formula & space group & system & method & remark & result & lab value \\
\hline
As₄Se₅ & P2₁/m, #11 & - & PET-OMat-S+D3(BJ) (machine-learned potential) & - & modulus of rigidity (Hill average) 8.98 GPa; Hill-averaged Young's modulus 22.47 GPa; Poisson's ratio (Voigt–Reuss–Hill average) 0.251 & - \\
Na₂CsSb & Fm3̄m, #225 & - & HSEsol & - & mean atomic volume 31.7 Å^3/atom & - \\
ZnNa₂SiSe₄ & I4̄, #82 & under 4 GPa pressure & AM05 & - & direction-averaged hole mass mh (harmonic mean) 0.474 m_0 & - \\
ordered Sc₀.₆In₀.₄N & Immm, #71 & - & rSCAN & - & calculated bandgap 1.41 eV & - \\
Cd₅MgS₆ & C222, #21 & - & DFT-HSE06 & - & theoretical density 4.304 g/cm³; avg. NN distance rNN 2.510 Å; a-axis lattice constant 5.852 Å; cell length b 17.56 Å; c 5.849 Å; mean bond length between the S site and its 4 nearest neighbours 2.534 Å & - \\
WCo7 & Fm-3m & - & DFT-r2SCAN & - & formation energy 0.15 eV atom⁻¹ & - \\
Pd2TeSe3 & Pc & -0.75% biaxial strain in the (010) plane & rev-vdW-DF2 & - & mean atomic volume 21.1 Å^3/atom & - \\
Sn₂ZrHf₂Se₁₀ & P3̄m1, #164 & - & PET-MAD-S 1.6+D3(BJ) (machine-learned potential) & - & bulk modulus B0 35 GPa & - \\
Al₆N₂P₃As & P3m1, #156 & +2% biaxial strain in (0001), no Poisson relaxation & SCAN+rVV10 & - & calculated bandgap 0.00 eV & - \\
SnPdSe₄ & P2₁/c, #14 & - & r²SCAN+rVV10 & - & formation energy -0.23 eV atom⁻¹ & - \\
AlKTe₂ & P4₂/m, #84 & -3% (001) biaxial strain & DFT-HSE06 & - & CBM effective mass 0.68 m_0 & - \\
Zn₂Ir₄TiHf & I4̄m2, #119 & -1.6% (001) biaxial strain & DFT-PBEsol & - & N(E) within ~0.4 eV of EF 0.349 states/eV per atom; ΔE vs. the undeformed cell 3.235 meV per atom; mean in-plane normal stress in the tension-positive convention -1.760 GPa & - \\
RbCl₃ & R3̄m, #166 & - & DFT-r2SCAN & - & mean atomic volume 43.5 Å^3/atom & - \\
Sn₂TiS₄Se₂ & P3̄m1, #164 & - & HSE06+D3(BJ) & - & calculated min. direct gap 1.187 eV & - \\
Zr₂LaNaO₆ & R3, #146 & under uniaxial strain of -0.75% in the [11̄00] direction & DFT-HSE06 & - & mean atomic volume 13.5 Å^3/atom & - \\
Bi2Mo2O7 & Fd-3m & - & DFT-HSE06 & - & magnetization M 0.36 μB/atom & - \\
Sn₂PdBa & Pnma, #62 & - & DFT-r2SCAN & - & mean atomic volume 27.1 Å^3/atom & - \\
TaCoNi2 & Pmmn & - & MS-B86bl & doubtful: it includes the strain energy of another functional's geometry & formation energy -0.29 eV atom⁻¹ & - \\
Pt₂Zr₂Se₇Te & P3m1, #156 & - & r²SCAN+rVV10 & - & N(E) within ~0.4 eV of EF 0.234 states/eV per atom & - \\
Ti2RhNiAg2Al2 & Fmm2 & - & DFT-r2SCAN & - & theoretical density 7.262 g/cm³; avg. NN distance rNN 2.571 Å; a-axis lattice constant 8.640 Å; cell length b 8.686 Å; c 12.85 Å & - \\
Ba₂OTe & P4/nmm, #129 & - & DD-PBE0 & - & calculated bandgap 2.92 eV & optical gap 3.0 eV (approximate value) \\
TaHf₂Cu₆As₆ & P3̄1m, #162 & +1.5% (112̄0) biaxial strain & optPBE-vdW & - & mean atomic volume 17.6 Å^3/atom & - \\
half-Heusler BiNiEr & - & - & DFT-PBEsol & - & magnetization M 0.94 μB/atom & - \\
MoN (molybdenum mononitride) & P6₃/mmc, #194 & under uniaxial strain of +1.6% in the [11̄00] direction & r²SCAN+SOC & - & mean atomic volume 10.1 Å^3/atom & unstrained MoN (P63mc): volume 10.01 Å³/atom (diffraction) \\